Calculated properties

formula; space group; system; experimental value; functional; remark; result
InBNSb; R3m; (11-20) surface, 9.0 Å film; -; DFT (PBEsol); -; E_surf 0.6 J/m2
monoclinic SiC (silicon carbide); C2; neutral silicon vacancy (site 2 of 3), 30 atoms per supercell; -; DFT (PBEsol); -; maximum host-atom displacement 0.286 Å
TlBS3; P21/c; (010) surface, 5.9 Å film; -; r2SCAN+rVV10; doubtful: it includes the strain energy of another functional's geometry; E_surf 0.2 J/m2
Bi2InSbTe6; Pm; sheet, 2 layers; -; HSE06 hybrid DFT; -; calculated electronic band gap 0.5 eV
CSi3; R3m; As substituting for C, 1 in 7; -; PBE+D3(BJ); doubtful; near-Fermi-level density of states (DOS, window half-width ≈ 0.4 eV) 0.194 states/eV per atom
3C-silver; -; -; volume 17.05 Å³/atom (293 K, diffraction); vdW-DF-C09; -; volume per atom 17 Å3/atom
cubic HfSiO4 (hafnium silicate); F-43m; (110) face, film thickness 11.7 Å; -; PBE0@PBE; -; ionization energy 7.2 eV
SnGe2Se2Te; P3m1; -; -; GLLB-SC; -; effective mass of electrons 0.29 m₀